Simulation summary

Calculations on rhombohedral nickel(II) titanate in R3c, rhombohedral with DFT-PBE (remark: not the ground state) yield a theoretical density of 5.021 g/cm3, a mean nearest-neighbour (NN) spacing of 1.903 Å, an a-axis lattice constant of 5.035 Å, a lattice parameter c of 13.97 Å and a mean nearest-neighbour (NN) distance of nickel for a coordination number of 6 of 2.070 Å. When NiTiO3 (hexagonal, R-3) is measured, the density is 5 g/cm³ (298 K). When NiTiO3 (R3c) is measured, a = 5.021, c = 13.84 Å (film, high-resolution X-ray diffraction).
With DFT-PBEsol, we obtain for cubic Al6GaScN8 in F-43m, cubic a theoretical density of 3.651 g/cm3, a mean nearest-neighbour (NN) spacing of 1.912 Å, an a-axis lattice constant of 8.909 Å, a mean nearest-neighbour (NN) distance of gallium for a coordination number of 4 of 1.971 Å and a mean nearest-neighbour (NN) distance of scandium for a coordination number of 4 of 2.029 Å.
With DFT-PBE, we obtain for orthorhombic Zn2SeO in Cmmm, orthorhombic a theoretical density of 5.165 g/cm3, a mean nearest-neighbour (NN) spacing of 2.132 Å, an a-axis lattice constant of 8.242 Å, a lattice parameter b of 9.625 Å, a lattice parameter c of 3.659 Å and a mean nearest-neighbour (NN) distance of oxygen for a coordination number of 4 of 2.046 Å.
With DFT-PBE, we obtain for Hf3ZrO8 in P1 a theoretical density of 8.881 g/cm3, a mean nearest-neighbour (NN) spacing of 2.083 Å, an a-axis lattice constant of 5.153 Å, a lattice parameter b of 5.204 Å, a lattice parameter c of 5.338 Å and a mean nearest-neighbour (NN) distance of hafnium for a coordination number of 7 of 2.154 Å.
With r2SCAN+D3(BJ), we obtain for HfZrBr8 in P2 a theoretical density of 4.676 g/cm3, a mean nearest-neighbour (NN) spacing of 2.537 Å, an a-axis lattice constant of 6.542 Å, a lattice parameter b of 7.790 Å, a lattice parameter c of 6.687 Å and a β (conventional cell) of 108.7 deg.
With DFT-PBEsol, we obtain for trigonal Ti2ZrSrBa2O9 in P-3m1, trigonal a theoretical density of 5.917 g/cm3, a mean nearest-neighbour (NN) spacing of 2.143 Å, an a-axis lattice constant of 5.678 Å, a lattice parameter c of 6.967 Å, a mean nearest-neighbour (NN) distance of barium for a coordination number of 12 of 2.851 Å and a mean nearest-neighbour (NN) distance of strontium for a coordination number of 12 of 2.822 Å.
Calculations on monoclinic Al10InMg in C2/m, monoclinic with DFT-PBE yield a theoretical density of 3.173 g/cm3, a mean nearest-neighbour (NN) spacing of 2.865 Å, an a-axis lattice constant of 9.696 Å, a lattice parameter b of 8.800 Å, a lattice parameter c of 5.118 Å and a β (conventional cell) of 101.4 deg.
Calculations on trigonal Pt4Te5S3 in P3m1, trigonal with r2SCAN+D3(BJ) yield a theoretical density of 9.418 g/cm3, a mean nearest-neighbour (NN) spacing of 2.552 Å, an a-axis lattice constant of 7.735 Å, a lattice parameter c of 5.153 Å, a mean nearest-neighbour (NN) distance of sulfur for a coordination number of 3 of 2.492 Å and a mean nearest-neighbour (NN) distance of tellurium for a coordination number of 3 of 2.653 Å.
With DFT (LDA), we obtain for orthorhombic PtZrSiGe in Pmm2, orthorhombic a theoretical density of 9.774 g/cm3, a mean nearest-neighbour (NN) spacing of 2.564 Å, an a-axis lattice constant of 3.680 Å, a lattice parameter b of 7.314 Å, a lattice parameter c of 4.886 Å and a mean nearest-neighbour (NN) distance of silicon for a coordination number of 8 of 2.656 Å.
Calculations on orthorhombic Al2In2CdZnO8 in Imm2, orthorhombic with DFT (r2SCAN) yield a theoretical density of 6.000 g/cm3, a mean nearest-neighbour (NN) spacing of 1.982 Å, an a-axis lattice constant of 5.955 Å, a lattice parameter b of 6.273 Å, a lattice parameter c of 8.734 Å and a mean nearest-neighbour (NN) distance of cadmium for a coordination number of 4 of 2.149 Å.
Calculations on monoclinic In2Cu2STe3 in C2, monoclinic with DFT-PBE yield a theoretical density of 5.613 g/cm3, a mean nearest-neighbour (NN) spacing of 2.493 Å, an a-axis lattice constant of 13.66 Å, a lattice parameter b of 6.100 Å, a lattice parameter c of 6.117 Å and a β (conventional cell) of 116.4 deg.
With DFT-PBEsol, we obtain for Zn2SeS in P-4m2 a theoretical density of 4.830 g/cm3, a mean nearest-neighbour (NN) spacing of 2.360 Å, a mean nearest-neighbour (NN) distance of selenium for a coordination number of 4 of 2.424 Å and a mean nearest-neighbour (NN) distance of sulfur for a coordination number of 4 of 2.339 Å.